| compound | space group | case | method | result | expt. |
|---|---|---|---|---|---|
| Al2In2GaP5 | Pm | - | PBE+D3(BJ) | computed widest DOS gap near the Fermi level EF 1.194 eV; computed ε(lowest unoccupied) − ε(highest occupied) 1.194 eV | - |
| SnSi4C5 | R3m, #160 | germanium atom occupying a silicon lattice site (site 4 of 4), 1 out of 16 | HSEsol | computed widest DOS gap near the Fermi level EF 1.877 eV; computed ε(lowest unoccupied) − ε(highest occupied) 1.877 eV | - |
| Hf2ZrTiO8 | C222, #21 | sulfur atom occupying an oxygen lattice site (next to 1 Hf, 1 Ti and 1 Zr), 1 out of 32 | RPBE | computed widest DOS gap near the Fermi level EF 2.360 eV; computed ε(lowest unoccupied) − ε(highest occupied) 2.360 eV | - |
| 2H-WS2 | - | with +2.4% equibiaxial strain applied parallel to (0001) | LDA | computed widest DOS gap near the Fermi level EF 0.719 eV; computed ε(lowest unoccupied) − ε(highest occupied) 0.719 eV | unstrained WS2 (2H, P63/mmc): band gap 1.35 eV (single crystal, 300 K, indirect, optical absorption) |
| Y3AlN4 | P-43m, #215 | neutral nitrogen monovacancy, 32-atom simulation cell | PBE | computed widest DOS gap near the Fermi level EF 0.329 eV; computed ε(lowest unoccupied) − ε(highest occupied) 0.000 eV | - |
| InGa2AlO6 | R3, #146 | - | PBE | computed widest DOS gap near the Fermi level EF 2.393 eV; computed ε(lowest unoccupied) − ε(highest occupied) 2.393 eV | - |
| SrCa2F6 | I4/mmm, #139 | - | r2SCAN | computed widest DOS gap near the Fermi level EF 7.718 eV; computed ε(lowest unoccupied) − ε(highest occupied) 7.718 eV | - |
| CdHgSSe | R3m, #160 | - | HSE06+D3(BJ) | computed widest DOS gap near the Fermi level EF 0.879 eV; computed ε(lowest unoccupied) − ε(highest occupied) 0.879 eV | - |
| CdZn3O4 | Pm | Sn substituting for Zn (site 2 of 3), under -1.5% of biaxial strain in the (001) plane (on the ordered crystal's own axes), 1 in 12 | PBE | computed widest DOS gap near the Fermi level EF 0.648 eV; computed ε(lowest unoccupied) − ε(highest occupied) 0.648 eV | CdZn3O4 (alloy, P63mc): band gap 2.46 eV (film, near-band-edge luminescence) |
| Li2CaSiO4 | I-42m, #121 | neutral calcium monovacancy, 32-atom simulation cell | HSE06 | computed widest DOS gap near the Fermi level EF 6.127 eV; computed ε(lowest unoccupied) − ε(highest occupied) 0.769 eV; net spin magnetisation per cell 2 μB; largest single-site spin moment (m_max) 0.372 μB | - |
| Mg5S4Se | I-4m2, #119 | - | PBE0 | computed widest DOS gap near the Fermi level EF 4.699 eV; computed ε(lowest unoccupied) − ε(highest occupied) 4.699 eV | - |
| Sr3P4 | Cc, #9 | - | r2SCAN | computed widest DOS gap near the Fermi level EF 1.126 eV; computed ε(lowest unoccupied) − ε(highest occupied) 1.126 eV | - |
| HfZrO4 | P-4m2, #115 | - | PBEsol | computed widest DOS gap near the Fermi level EF 4.189 eV; computed ε(lowest unoccupied) − ε(highest occupied) 4.189 eV | - |
| InAlN2 | R-3m, #166 | neutral interstitial lithium, biaxial ε∥ = -0.5%, (0001) plane in the ordered lattice's basis, cell size 28 atoms | PBE | computed widest DOS gap near the Fermi level EF 1.965 eV; computed ε(lowest unoccupied) − ε(highest occupied) 0.000 eV | Al0.5In0.5N (alloy, wurtzite, P63mc): optical gap 2.56 eV (film, sputtered on sapphire, degenerate n-type 10^20-10^21 cm-3, Burstein-Moss shifted) |
| GaP | I-4m2, #119 | tin atom occupying a gallium lattice site, 25% Sn doping, +2.4% biaxial strain in the (001) plane | PBEsol | computed widest DOS gap near the Fermi level EF 0.699 eV; computed ε(lowest unoccupied) − ε(highest occupied) 0.000 eV | undoped GaP (F-43m): band gap 2.26 eV (approximate) |
| GeSi3O8 | C2, #5 | antimony atom occupying a silicon lattice site (site 1 of 2), 1 out of 12 | optB88-vdW | computed widest DOS gap near the Fermi level EF 2.523 eV; computed ε(lowest unoccupied) − ε(highest occupied) 0.654 eV | - |